DFT results

With DD-RSH-CAM+SOC, we obtain for a magnesium-on-zinc substitution in chalcopyrite zinc silicon arsenide (1 in 10) a computed maximum bandgap in the neighbourhood of the Fermi energy of 1.699 eV and a computed energy separation between the highest filled and lowest empty states of 1.699 eV. When undoped ZnSiAs2 (I-42d) is measured, the band gap is 1.7 eV.
Calculations on the (10-10) surface of MnFeAs in P-62m (5.4 Å film) with r2SCAN+rVV10 yield a density of states within about 0.2 eV of the Fermi energy of 0.577 states/eV per atom, a degree of spin polarisation around E_F of -21.04 % and a largest local spin magnetic moment μ_spin of 3.712 μ_B.
With SCAN, we obtain for a nickel-on-aluminum substitution (11-fold site) in Cu₂Al₃ in P-3m1, #164 (1 in 18) (remark: doubtful: it includes the strain energy of another functional's geometry) a substitution energy of -0.80 eV.
Calculations on the (100) surface of LaNiCuSi2 in I-4m2 (8.2 Å film) with rev-vdW-DF2 (remark: doubtful: it includes the strain energy of another functional's geometry) yield a surface energy per unit area of 1.68 J/m^2.
Calculations on TaRu₂In in Fm-3m, #225 with DFT-PBEsol yield a volume of 15.6 Å3/atom.
Calculations on a neutral Cs interstitial in Cs2AgAs in Cmcm (32-atom cell, from the pure elements) with DFT-HSE06 (remark: doubtful: it includes the strain energy of another functional's geometry) yield an E_form of 2.83 eV.
Calculations on a silicon-on-antimony substitution (8-fold site) in RbSb in P2₁/c, #14 (1 in 16) with DFT-PBEsol yield a substitution energy of 1.38 eV.
With vdW-DF3-opt2, we obtain for Ba₃SnN (11-20) in P6₃/mmc, #194 (11.3 Å film) a density of states within about 0.2 eV of the Fermi energy of 0.891 states/eV per atom.
With DFT-PBEsol, we obtain for NaNpCO5 in Pmn21 a volume of 14.4 Å3/atom. In experiments on it, the volume is 14.16 Å³/atom (diffraction).
Calculations on NiSi2 in I4/mmm (under -0.75% of biaxial strain in the (001) plane) with DFT-r2SCAN yield a density of states within about 0.4 eV of the Fermi energy of 0.269 states/eV per atom.
Calculations on a neutral nitrogen monovacancy (site 1 of 3) in Nb₄VN₅ in P-6m2, #187 (40-atom cell, from the pure elements) with DFT-PBEsol yield an E_form of 4.63 eV.
With DFT-r2SCAN, we obtain for a cadmium-on-gold substitution in CaPdAuAg in I-4m2, #119 (1 in 8) a substitution energy of 0.60 eV.
Calculations on C15 NbCo₂ in Fd-3m, #227 with DFT (LDA) yield a density of states within about 0.4 eV of the Fermi energy of 1.546 states/eV per atom.
Calculations on SrPtIn₄ (110) in Cmcm, #63 (4.4 Å film) with DFT-HSE06 yield a computed bandgap of 0.00 eV.
Calculations on a neutral gallium-on-copper antisite in Cu₂MnGaSe₄ in I-42m, #121 (32-atom cell, from the pure elements) with DFT-r2SCAN yield an E_form of -1.16 eV.
With DFT-HSE06, we obtain for Ba₂Sr₂Cu in P4/mmm, #123 (remark: doubtful: it includes the strain energy of another functional's geometry) a ΔH_f of 0.00 eV/atom.
Calculations on Ni3AgCu4 in Pmm2 with DFT-r2SCAN yield a longitudinal acoustic velocity (polycrystalline average) of 5.168 km/s, a v_t (polycrystal) of 2.578 km/s and a Debye temperature (elastic) of 378.4 K.
Calculations on a silicon-on-aluminum substitution in RhCuAl₂ in Fm-3m, #225 (1 in 16) with MS-B86bl (remark: doubtful: it includes the strain energy of another functional's geometry) yield a substitution energy of 0.81 eV.
With DFT-HSE06, we obtain for Mg₅La₄Y (101) in P4/mmm, #123 (11.4 Å film) a work function of 2.94 eV.
Calculations on Ca₂Rh (101) in I4/mcm, #140 (11.5 Å film) with r2SCAN+SOC yield a density of states within about 0.2 eV of the Fermi energy of 0.591 states/eV per atom.
Calculations on a neutral phosphorus-on-aluminum antisite in In₃AlN₂P₂ in Pmm2, #25 (32-atom cell) with WC yield a density of states within about 0.4 eV of the Fermi energy of 0.097 states/eV per atom.
With DFT-r2SCAN, we obtain for Fe₂Ga₈AlIn in I4/m, #87 a net magnetization of 0.30 μ_B/atom.
With DFT-HSE06, we obtain for the (001) surface of ScNi2Ge3 in I4/mmm (11.9 Å film) a computed bandgap of 0.00 eV.
With DFT-r2SCAN, we obtain for IrRh₂In₃ (010) in Cmmm, #65 (19.7 Å film) a surface energy per unit area of 1.36 J/m^2.